First-principles data

Q: What does r²SCAN give for Pt5PdP (P4/mmm)?
A: The Pd 4d partial density of states at the Fermi level per eV per Pd atom is 0.60, the Pt 5d partial density of states at the Fermi level per eV per Pt atom is 0.74 and the P 3p partial density of states at the Fermi level per eV per P atom is 0.22.

Q: What does r²SCAN give for Sn4Co4YGe2 (I-42m)?
A: The ρλ along the worst axis is 27.3 ×10⁻¹⁶ Ω m² and the spin polarization of the current is 42 %.

Q: What does r²SCAN give for Ga2La4Si5 (P2/m)?
A: The Re(ε) at 633 nm is -1.0 and the absorptive part ε2 of the complex permittivity for 633 nm light is 20.

Q: What does r2SCAN+U+rVV10 give for Rb2KMnCl6 (P21/c)?
A: The Mn magnetic moment is 3.77 Bohr magnetons.

Q: What does r²SCAN give for Li2AgZrF8 (I-4)?
A: The magnetization M is 0.08 μB per atom.

Q: What does r²SCAN give for Ag3Sc3HfSe8 (R-3m)?
A: The mean Bader atomic volume of silver is 19.6 Å^3, the mean Bader atomic volume of scandium is 10.8 Å^3, the mean Bader atomic volume of hafnium is 13.2 Å^3 and the mean Bader atomic volume of selenium is 30.5 Å^3.

Q: What does r2SCAN+rVV10 give for C9H14Br5Cu2N (P-1)?
A: The single-crystal elastic constant C11 is 25.0 GPa, the single-crystal elastic constant C12 is 10.5 GPa, the single-crystal elastic constant C13 is 8.0 GPa, the single-crystal elastic constant C22 is 17.8 GPa, the single-crystal elastic constant C23 is 9.9 GPa and the single-crystal elastic constant C33 is 20.7 GPa.

Task: estimate the r²SCAN result for Y3La3Si4 (Amm2).
Answer: magnetization 0.050 T and spin polarization ratio at the Fermi level 0.0 %

Q: What does r²SCAN give for ZnRu3Sc2 (R-3m)?
A: The formation energy from the elements is -0.38 eV atom⁻¹.

Task: estimate the r²SCAN result for ZrCrB4 (Pbam).
Answer: K0 247 GPa

Q: What does r²SCAN give for InAu4Sc (Cmmm)?
A: The Re(ε) at 633 nm is 3.7 and the absorptive part ε2 of the complex permittivity for 633 nm light is 21.

Q: What does r²SCAN give for Tb5Ge3C (P63/mcm)?
A: The mean Bader atomic volume of terbium is 18.1 Å^3, the mean Bader atomic volume of germanium is 32.3 Å^3 and the mean Bader atomic volume of carbon is 17.1 Å^3.

Q: What does r²SCAN give for PtThSi (I41md)?
A: The interband imaginary permittivity ε″ at 3 eV is 12 and the interband imaginary permittivity ε″ at 5 eV is 9.2.

Task: estimate the r2SCAN+U result for NiCuPbF6 (C2/c).
Answer: formation energy from the elements -2.23 eV atom⁻¹

Q: What does r²SCAN give for Mg4YCa3 (P4/mmm)?
A: The NN Y–Mg separation is 3.32 Å and the NN Ca–Mg separation is 3.42 Å.

Task: estimate the r2SCAN+rVV10 result for Bi4Au4Ba3 (Immm).
Answer: NN Au–Bi separation 2.78 Å and NN Ba–Au separation 3.57 Å

Task: estimate the r2SCAN+rVV10 result for YHoTl2Se4 (P2/m).
Answer: E(VB) − E(VB−1) 1.00 eV

Task: estimate the r²SCAN result for InAsF6 (R-3).
Answer: mean Bader effective charge QB of In 1.01 e, mean Bader effective charge QB of As 3.25 e and mean Bader effective charge QB of F -0.71 e

Q: What does r2SCAN+rVV10 give for Ba2SmInS5 (Cmc21)?
A: The NN In–S separation is 2.41 Å, the NN Sm–S separation is 2.68 Å and the NN Ba–S separation is 3.14 Å.

Task: estimate the r2SCAN+rVV10 result for Ba8AsP3I4 (R-3m).
Answer: mean Bader atomic volume of barium 30.3 Å^3, mean Bader atomic volume of arsenic 47.2 Å^3, mean Bader atomic volume of phosphorus 44.8 Å^3 and mean Bader atomic volume of iodine 55.1 Å^3

Task: estimate the r²SCAN result for OsCrCaP2 (I-4m2).
Answer: Cr magnetic moment 2.47 Bohr magnetons and P magnetic moment -0.06 Bohr magnetons

Task: estimate the r²SCAN result for Sn5Mg2 (Pmmn).
Answer: ρλ along the worst axis 24.2 ×10⁻¹⁶ Ω m²

Task: estimate the r²SCAN result for MgPdIn3 (P21/c).
Answer: mean Bader atomic volume of magnesium 6.5 Å^3, mean Bader atomic volume of palladium 24.2 Å^3 and mean Bader atomic volume of indium 24.9 Å^3

Measurements on CdYCsSe3 (Cmcm) find a volume of 30.91 Å³/atom (153 K, diffraction).
Task: estimate the r2SCAN+rVV10 result for CdYCsSe3 (Cmcm).
Answer: average volume per atom 31.1 Å3/atom

Q: What does r2SCAN+rVV10 shifted to the HSE06 gap give for Ca3BrCl5 (Cmmm)?
A: The lowest photon energy with direct absorption coefficient α_dir ≥ 1 μm⁻¹ is 6.89 eV, the calculated absorption threshold measured from the band-gap energy is 0.44 eV, the lowest photon energy with direct absorption coefficient α_dir ≥ 10 μm⁻¹ is 7.12 eV, the absorption coefficient at 589 nm from direct transitions is 0.00 per μm and the theoretical maximum power conversion efficiency of a 0.5 μm thick solar cell from direct absorption is 0.0 %.

Task: estimate the r²SCAN result for Ag2Te (P212121).
Answer: Re(ε) at 633 nm 18 and absorptive part ε2 of the complex permittivity for 633 nm light 17

Task: estimate the r²SCAN result for Pt2Mg2Sr (I4/mmm).
Answer: Re(ε) at 633 nm 3.7 and absorptive part ε2 of the complex permittivity for 633 nm light 13

Q: What does r²SCAN give for AuSc (Cmcm)?
A: The ρλ along the worst axis is 17.1 ×10⁻¹⁶ Ω m².

Q: What does r2SCAN+rVV10 give for Cs3LaBi2S6 (C2/m)?
A: The hull distance is 0.0 meV/atom, the cohesive energy of the solid is 3.87 eV atom⁻¹, the calculated density is 5.15 g/cm3 and the E_form (SOC) is -1.299 eV atom⁻¹.

Q: What does r²SCAN give for CrYb2H6 (Fm-3m)?
A: The calculated band gap Eg is 0.00 eV.

Q: What does r2SCAN+U give for CrFr3F6 (Fm-3m)?
A: The formation energy from the elements is -3.04 eV atom⁻¹.

Task: estimate the r2SCAN+rVV10 result for K2RuONI5 (Pnma).
Answer: mean Bader atomic volume of potassium 23.6 Å^3, mean Bader atomic volume of ruthenium 15.2 Å^3, mean Bader atomic volume of oxygen 15.8 Å^3, mean Bader atomic volume of nitrogen 11.1 Å^3 and mean Bader atomic volume of iodine 47.3 Å^3